Computed values

Q: What does LDA give for Pb3S2Te (#139)?
A: The mean atomic volume is 28 Å³/atom.

Task: estimate the GGA-PBEsol result for Sr2ScNbO6 (P4/mmm).
Answer: mean atomic volume 13 Å³/atom

Q: What does r²SCAN give for ScAlCO (#166)?
A: The mean atomic volume is 12 Å³/atom.
Experimentally, it has a volume of 11.55 Å³/atom (293 K, diffraction).

Q: What does GGA-PBEsol give for WNbAl6 (#12)?
A: The mean atomic volume is 15 Å³/atom.

Task: estimate the PET-OMat-S (machine-learned potential) result for Re3B (#63) (-1.5% (001) biaxial strain).
Answer: mean atomic volume 12 Å³/atom
Measurements on unstrained Re3B (Cmcm) find a volume of 12.21 Å³/atom (diffraction).

Q: What does rigid-ion Morse (force field) give for SnGeSi2O8 (C2) (-2% biaxial strain in the (010) plane)?
A: The mean atomic volume is 19 Å³/atom.

Q: What does GGA-PBEsol give for Ca3P2 (#164) (+2% strain applied along the [11-20] axis)?
A: The mean atomic volume is 25 Å³/atom.

Q: What does GGA-PBE give for La2RuAlO6 (#148) (-0.5% strain applied along the [0001] axis)?
A: The mean atomic volume is 12 Å³/atom.

Q: What does PET-OMat-S+D3(BJ) (machine-learned potential) give for Cd2PI (#160)?
A: The mean atomic volume is 31 Å³/atom.

Q: What does GGA-PBEsol give for MnN2O6 (#205) (-1% strain applied along the [111] axis)?
A: The mean atomic volume is 12 Å³/atom.
Experiment gives unstrained MnN2O6 (Pa-3) a volume of 11.85 Å³/atom (diffraction).

Q: What does SevenNet-l3i5 (machine-learned potential) give for CdZnV4O8 (#216)?
A: The mean atomic volume is 12 Å³/atom.

Task: estimate the GGA-PBE result for Rb4CoAuC4 (#164).
Answer: mean atomic volume 27 Å³/atom

Q: What does rigid-ion Morse (force field) give for ZrGeO4 (Pmn21)?
A: The mean atomic volume is 11 Å³/atom.
Measurements on ZrGeO4 (I41/a) find a volume of 10.41 Å³/atom (diffraction).

Task: estimate the SevenNet-0 (machine-learned potential) result for post-perovskite CaPtO3.
Answer: mean atomic volume 12 Å³/atom
Measurements on CaPtO3 (Cmcm) find a volume of 11.40 Å³/atom (diffraction).

Task: estimate the GFN1-xTB (tight binding) result for 2H-WSe2 (#194) (+0.8% strain applied along the [1-100] axis).
Answer: mean atomic volume 19 Å³/atom
In the lab, unstrained WSe2 (P63/mmc) shows a volume of 20.15 Å³/atom (diffraction).

Q: What does GGA-PBEsol give for SbNbO4 (#14)?
A: The mean atomic volume is 13 Å³/atom.
As measured, SbNbO4 (Pna21) has a volume of 13.47 Å³/atom (diffraction).

Q: What does LDA give for Ga3PAsSb (#156) (-1.5% (0001) biaxial strain)?
A: The mean atomic volume is 23 Å³/atom.

Q: What does MACE-MPA-0 (machine-learned potential) give for rhombohedral BiAlO3 (#161)?
A: The mean atomic volume is 12 Å³/atom.

Q: What does LAK give for delafossite AgGaO2 (#166)?
A: The mean atomic volume is 13 Å³/atom.
Experiment gives AgGaO2 (Pna21) a volume of 13.59 Å³/atom (293 K, diffraction).

Q: What does MACE-MPA-0 (machine-learned potential) give for Be3P2 (#206)?
A: The mean atomic volume is 13 Å³/atom.

Q: What does RPBE give for ordered Hf0.5Zr0.5O2 (#115)?
A: The mean atomic volume is 12 Å³/atom.

Task: estimate the rev-vdW-DF2 result for SnMgO2 (Cmc21) (at 1 GPa).
Answer: mean atomic volume 14 Å³/atom

Q: What does r2SCAN+rVV10 give for rock-salt PbSe (Fm-3m)?
A: The mean atomic volume is 29 Å³/atom.
Experiment gives it a volume of 28.67 Å³/atom (298 K, diffraction).

Task: estimate the PET-MAD-S 1.6 (machine-learned potential) result for GeSiCSn (#25).
Answer: mean atomic volume 18 Å³/atom

Q: What does r²SCAN give for In2BSb3 (Imm2) (+1.2% uniaxial strain along [001])?
A: The mean atomic volume is 29 Å³/atom.

Q: What does PET-OMat-S (machine-learned potential) give for RuPdCo2Ge4 (Pm)?
A: The mean atomic volume is 15 Å³/atom.

Task: estimate the r²SCAN result for As3N5 (#44) (-1.2% (100) biaxial strain).
Answer: mean atomic volume 11 Å³/atom

Q: What does rigid-ion Morse (force field) give for ordered Mg0.5Zn0.5O (#115) (-0.75% (001) biaxial strain)?
A: The mean atomic volume is 12 Å³/atom.

Task: estimate the r²SCAN result for SnSiGe2O8 (C2/m) (C2/m order with 67% unlike pairs).
Answer: mean atomic volume 10 Å³/atom

Task: estimate the GGA-PBE result for HfNbTi2Si4 (Pmmm).
Answer: mean atomic volume 16 Å³/atom

Task: estimate the GGA-PBEsol result for TiMg (#166).
Answer: mean atomic volume 19 Å³/atom

Q: What does GGA-PBEsol give for NaCl-type MgTe (+1.5% (001) biaxial strain)?
A: The mean atomic volume is 26 Å³/atom.
In the lab, unstrained MgTe (P63mc) shows a volume of 33.00 Å³/atom (diffraction).